{"compound": "La2Mn2Ni", "space_group": "Cmce, #64", "method": "DFT (PBE)", "max. atomic spin moment m_s [Bohr magnetons]": 2.890}
{"compound": "La2TiMnO7", "space_group": "Cmc2_1, #36", "method": "PBE+U", "max. atomic spin moment m_s [Bohr magnetons]": 3.050}
{"compound": "Na4RuO4", "space_group": "I4/m, #87", "method": "DFT (PBE)", "max. atomic spin moment m_s [Bohr magnetons]": 1.286}
{"compound": "CuVO2F2", "space_group": "P2_1/c, #14", "method": "r2SCAN meta-GGA", "max. atomic spin moment m_s [Bohr magnetons]": 0.770}
{"compound": "Na2VOF5", "space_group": "P3_1, #144", "method": "r2SCAN meta-GGA", "max. atomic spin moment m_s [Bohr magnetons]": 0.000}
{"compound": "LiCoMnF6", "space_group": "P321, #150", "method": "PBE+U", "max. atomic spin moment m_s [Bohr magnetons]": 3.830}
{"compound": "KCr3O8", "space_group": "C2/m, #12", "system": "+2% strain along [001], no Poisson relaxation", "method": "DFT-LDA", "max. atomic spin moment m_s [Bohr magnetons]": 1.711}
{"compound": "B2 CuZr", "method": "revPBE", "remark": "doubtful", "max. atomic spin moment m_s [Bohr magnetons]": 0.316}
{"compound": "LiMnF3", "space_group": "P2_13, #198", "method": "DFT (PBEsol)", "remark": "not the ground state", "max. atomic spin moment m_s [Bohr magnetons]": 4.159}
{"compound": "Cs3RbFe2O5", "space_group": "C2/c", "method": "PBE+U", "max. atomic spin moment m_s [Bohr magnetons]": 4.110}
{"compound": "Cr3Mn3As2", "space_group": "C2", "method": "DFT (PBE)", "max. atomic spin moment m_s [Bohr magnetons]": 2.140}
{"compound": "iron vanadate", "space_group": "Cmcm, #63", "system": "shear strain of +2.25% between the [001] and [010] directions", "method": "RPBE", "remark": "not the ground state", "max. atomic spin moment m_s [Bohr magnetons]": 3.985, "experiment": "unstrained FeVO4 (P-1): ordered moment = 4.51 μB (for Fe, the largest of three sites, along the ellipse's major axis, at 2 K, by neutron diffraction)"}
{"compound": "MgFeTe2", "space_group": "P-4m2, #115", "method": "HSE06 hybrid DFT", "remark": "not the ground state", "max. atomic spin moment m_s [Bohr magnetons]": 3.562}
{"compound": "RbMn4VO7", "space_group": "Cmc2_1, #36", "method": "PBE+U", "max. atomic spin moment m_s [Bohr magnetons]": 4.510}
{"compound": "LiV2ZnO6", "space_group": "R3, #146", "method": "PBE+U", "max. atomic spin moment m_s [Bohr magnetons]": 0.970}
{"compound": "thortveitite-type manganese pyrophosphate", "system": "under biaxial strain of +1% in the (100) plane", "method": "HSE06 hybrid DFT", "max. atomic spin moment m_s [Bohr magnetons]": 4.600}
{"compound": "K3GdV2O8", "space_group": "P-3m1, #164", "method": "PBE+U", "max. atomic spin moment m_s [Bohr magnetons]": 6.830}
{"compound": "VLiI2F", "space_group": "P2/m, #10", "method": "HSE06 hybrid DFT", "max. atomic spin moment m_s [Bohr magnetons]": 2.143}
{"compound": "Zr3CrN4", "space_group": "C2/m, #12", "system": "P = 10 GPa", "method": "HSE06 hybrid DFT", "remark": "doubtful", "max. atomic spin moment m_s [Bohr magnetons]": 2.305}
{"compound": "chromium(III) sulfide", "space_group": "R-3, #148", "method": "DFT (PBEsol)", "max. atomic spin moment m_s [Bohr magnetons]": 2.357, "experiment": "ordered moment = 1.36 μB (β, for Cr, 4.2 K, Cr II site)"}
{"compound": "cobalt niobate", "space_group": "P4_2/mnm, #136", "method": "rSCAN", "max. atomic spin moment m_s [Bohr magnetons]": 2.654}
{"compound": "TiBiFe2O6", "space_group": "R3, #146", "system": "[0001] axis strained uniaxially by -1.6%", "method": "PBE+U", "max. atomic spin moment m_s [Bohr magnetons]": 4.045}
{"compound": "Eu2WB2", "space_group": "P42/mnm", "method": "PBE+U", "max. atomic spin moment m_s [Bohr magnetons]": 6.740}
{"compound": "Rb2CuNi3F12", "space_group": "R-3m, #166", "method": "PBE+U", "max. atomic spin moment m_s [Bohr magnetons]": 1.660}
{"compound": "AuInCr4S8", "space_group": "F-43m, #216", "method": "r2SCAN meta-GGA", "max. atomic spin moment m_s [Bohr magnetons]": 2.720}
{"compound": "Mn3CuAs2", "space_group": "Pnma, #62", "method": "DFT (PBE)", "max. atomic spin moment m_s [Bohr magnetons]": 3.010}
{"compound": "BaFe2HfO6", "space_group": "R3, #146", "method": "DFT (PBEsol)", "max. atomic spin moment m_s [Bohr magnetons]": 3.664}
{"compound": "Bi2FeAlO6", "space_group": "R3, #146", "system": "under biaxial strain of +1% in the (0001) plane", "method": "vdW-DF-cx", "remark": "not the ground state", "max. atomic spin moment m_s [Bohr magnetons]": 3.942}
{"compound": "potassium chromite", "space_group": "C2/m, #12", "method": "rSCAN", "max. atomic spin moment m_s [Bohr magnetons]": 2.825}
{"compound": "Li2Eu2Sn", "space_group": "Fdd2", "method": "PBE+U", "max. atomic spin moment m_s [Bohr magnetons]": 6.880}
{"compound": "VOCl", "space_group": "Pmmn", "system": "+0.75% biaxial strain in the (001) plane", "method": "HSE06+D3(BJ)", "max. atomic spin moment m_s [Bohr magnetons]": 1.539, "experiment": "unstrained VOCl (orthorhombic, Pmmn): ordered moment = 1.48 μB (for V, 4 K)"}
{"compound": "RbCoFeF6", "space_group": "C2/m, #12", "method": "PBE+U", "max. atomic spin moment m_s [Bohr magnetons]": 4.420}